formula	space group	case	functional	remark	result	expt.
AlRbP	No. 12	-	WC	-	volume 25.3 Å³ per atom	-
PbCu8Ca4GeAs6	No. 121	-	r2SCAN+SOC	-	density of states within about 0.4 eV of the Fermi level 0.264 states/eV per atom	-
SnMn2Ge	No. 107	+3% equibiaxial strain in (001)	r2SCAN-L	-	calculated band gap 0.00 eV	-
Nb2TaSi6	No. 24	67% unlike-species pairs, I212121 ordering	PET-MAD-S 1.6 (machine-learned potential)	-	volume 14.4 Å³ per atom	-
ZnHgCd2Te4	No. 8	sheared by +3% between the [001] and [010] axes	r2SCAN meta-GGA	-	hole mass (harmonic mean over directions) 0.161 m_e; energy relative to the unstrained cell 1.699 meV/atom; shear stress 0.540 GPa	-
NiAs-type AlAs	P63/mmc	-2% biaxial strain in the (0001) plane	CHGNet 0.3.0 (machine-learned potential)	-	volume 18.3 Å³ per atom	unstrained AlAs (F-43m): volume 22.67 Å³/atom (diffraction)
C7H3IN4	No. 4	-	BEEF-vdW	-	hole mass (harmonic mean over directions) 2.161 m_e	-
BaSnF6	Fm-3m	+1.6% biaxial strain in the (111) plane	DFT-LDA	doubtful	hole mass (harmonic mean over directions) 9.230 m_e	-
half-Heusler PbAuDy	-	-	DFT (PBEsol)	-	volume 25.9 Å³ per atom	volume 25.38 Å³/atom (diffraction)
Hf3Zr3Ge2Si	P-62m	-	r2SCAN meta-GGA	-	volume 19.7 Å³ per atom	-
BiAuO2	No. 11	-	r2SCAN+D3(BJ)	-	shear modulus (Hill average) 21.61 GPa; Young's modulus (Hill average) 58.78 GPa; Poisson's ratio (Hill average) 0.360	-
LuMg4La3	No. 123	+2.25% (001) biaxial strain, out-of-plane dimension fixed	r2SCAN meta-GGA	-	density of states within about 0.2 eV of the Fermi level 1.150 states/eV per atom; energy relative to the unstrained cell 7.517 meV/atom; mean in-plane stress, positive in tension 1.619 GPa	-
Ni2Co5Si2Ge2	No. 156	+2% [11-20] uniaxial strain, lateral dimensions fixed	DFT (PBEsol)	-	net magnetic moment 0.09 μB per atom	-
CoSr2Ge	No. 160	uniaxial strain ε = +2% along [0001]	SG4	-	volume 30.5 Å³ per atom	-
AlGaMgSe2STe	No. 1	-	DFT (PBEsol)	doubtful	hole mass (harmonic mean over directions) 0.459 m_e	-
Ga2CuAsSe2	No. 119	-	PET-MAD-S 1.6 (machine-learned potential)	-	lowest optical phonon at the zone centre (negative if imaginary) 61.81 cm⁻¹	-